First-principles data

Compound & Space group & Case & Theory & Remark & Result & experimental value \\
\hline
(110)-oriented AlAg₄La₅ surface & P4/mmm & 10.6 Å thick film & LDA & - & average DOS within approximately ±0.2 eV of the Fermi level 1.125 states/eV per atom & - \\
ZnK₃F₆ & I4/m & point defect Fᵢ (q = 0), 30 atoms per supercell, pure elements as reference & SevenNet-l3i5 (machine-learned potential) & - & E_f -0.30 eV & - \\
In2TeSe & P-3m1 & - & rev-vdW-DF2 & - & ΔHf -0.38 eV atom⁻¹ & - \\
Sn₂Sr₅ & - & (001) thin film, thickness ~8 Å, Pb replacing the outermost Sn atoms & HSEsol & - & conduction band minimum below the vacuum level 2.87 eV & - \\
Ni₂Rh₅Ru & I4/mmm & point defect Os_Ru, sublattice concentration 1/4 & r²SCAN & - & lattice parameter a 5.318 Å; lattice constant c 7.444 Å; average nearest-neighbor distance at the 12-coordinate dopant site 2.642 Å; volumetric strain based on volume per atom 0.015 % & - \\
monoclinic AgCNS & - & point defect Se_S, sublattice concentration 1/8 & HSE & - & calculated largest energy gap near the Fermi level 3.472 eV; calculated HOMO-LUMO energy gap ΔEHL 3.472 eV & AgCNS (C2/c): band gap = 3.4 eV (powder, nanostructure, diffuse reflectance) \\
NbTi₃Ge₅Si₃ & P2 & point defect V_Ge (q = 0) (next to 8 Ge, 2 Nb, 1 Si and 3 Ti), 36-atom host supercell & MS-B86bl & - & average DOS within approximately ±0.4 eV of the Fermi level 0.403 states/eV per atom & - \\
Nb₂SrBa₃O₉ & P3̄m1 & point defect Pt_Nb, sublattice concentration 1/4 & r²SCAN & - & lattice parameter a 5.946 Å; lattice constant c 7.572 Å; average nearest-neighbor distance at the 3-coordinate dopant site 1.934 Å; volumetric strain based on volume per atom -1.519 % & - \\
Ti2TaB6 & P-31m & neutral Ti vacancy, 54-atom cell & r2SCAN+SOC & - & average DOS within approximately ±0.4 eV of the Fermi level 0.175 states/eV per atom & - \\
NbYAsO & P4/nmm & - & GGA-PBEsol & - & average volume per atom 17.1 Å³ per atom & - \\
(110)-oriented Pb₅SSe₂Te₂ surface & I4mm & 8.8 Å thick film & HSE & - & calculated smallest valence-to-conduction band gap at the same k-point 1.498 eV & - \\
Ag7Cu3 & Amm2 & (010) surface, 7.9 Å film & GGA-PBEsol & - & average DOS within approximately ±0.2 eV of the Fermi level 0.273 states/eV per atom & - \\
PdMgSrSi₂ & I4̄m2 & - & WC & - & average DOS within approximately ±0.4 eV of the Fermi level 0.344 states/eV per atom & - \\
Fe₂SrBa₃O₉ & P3̄m1 & point defect V_O (q = 0) (6-fold site), 45-atom host supercell & optB88-vdW & not the ground state; doubtful: the moment doesn't fit the electron count, so bands are partly filled on this k-mesh & net spin magnetization integrated over the cell 19.36 μB; maximum spin magnetic moment on a single atom 2.793 μB & - \\
(101̄0)-oriented SnCa₂Te₃ surface & P3̄m1 & 11.6 Å thick film & r²SCAN & - & surface energy 0.67 J/m2 & - \\
Y3CoAl3Sn2 & P-62m & (10-10) surface, 18.6 Å film & r2SCAN+rVV10 & - & surface energy 1.23 J/m2 & - \\
Ta4WMo & P4/mmm & - & PET-MAD-S 1.6 (machine-learned potential) & without LO-TO splitting & highest optical phonon frequency at Γ 195 cm⁻¹ & - \\
Ca5CoO6 & C2/m & neutral H interstitial, 36-atom cell & r2SCAN+rVV10 & - & net spin magnetization integrated over the cell 8 μB; maximum spin magnetic moment on a single atom 2.662 μB & - \\
GaRh₃Y₂Ge₄ & P4̄m2 & point defect Pb_Ga, sublattice concentration 1/4 & r²SCAN & - & lattice parameter a 4.183 Å; lattice constant c 10.37 Å; average nearest-neighbor distance at the 4-coordinate dopant site 2.740 Å; volumetric strain based on volume per atom 1.731 % & - \\
Fe₄V₃TiTa₄ & P2/m & - & r²SCAN & - & bulk elastic modulus 234 GPa & - \\
Hf2Ni2Zn3 & C2/m & (100) surface, 4.1 Å film & r²SCAN & - & average nearest-neighbor distance ⟨dNN⟩ 2.383 Å; film thickness t from the outermost nuclear positions 2.502 Å; minimum interatomic distance 2.301 Å & - \\
(001)-oriented SnNbHf surface & I4/mmm & 7.6 Å thick film & GGA-PBEsol & - & surface energy 1.23 J/m2 & - \\
hafnium diantimonide (HfSb₂) & I4/mcm & point defect Ta_Hf, sublattice concentration 1/8 & GAM & doubtful: it includes the strain energy of another functional's geometry & substitutional energy 0.87 eV & - \\
CrW₃V₄ & P4/mmm & - & r²SCAN & - & lattice parameter a 3.031 Å; lattice constant c 12.11 Å & - \\
Pt₂CaB₂C & I4/mmm & - & SOGGA & - & average DOS within approximately ±0.4 eV of the Fermi level 0.170 states/eV per atom & - \\
K2MgGeS4 & I-42m & (100) surface, 7.6 Å film & WC & - & valence band maximum below the vacuum level 6.24 eV & - \\
Ge3N4 & - & (0001) film, about 8 Å thick, with P for the outermost N & r²SCAN & - & valence band maximum below the vacuum level 6.02 eV & - \\
NbZrHf₂N₄ & Pmm2 & point defect Nb_Zr (q = 0), 32 atoms per supercell, pure elements as reference & PET-OMAD-S (machine-learned potential) & - & E_f 1.57 eV & - \\
Fe₂MnC & P2₁/c & - & GGA-PBEsol & - & ΔHf -0.08 eV atom⁻¹ & - \\
Ni₉Fe₂Cr & P4/mmm & point defect V_Cr (q = 0), 48 atoms per supercell, pure elements as reference & PET-OMat-S (machine-learned potential) & - & E_f 1.28 eV & - \\
aluminum (Al) & - & (101̄1) thin film, thickness ~11 Å, Cu replacing the outermost Al atoms & HSE & - & electron work function 4.31 eV & - \\
CoPt2 & I4/mmm & (100) surface, 4.0 Å film & MACE-MPA-0 (machine-learned potential) & - & surface energy 2.13 J/m2 & - \\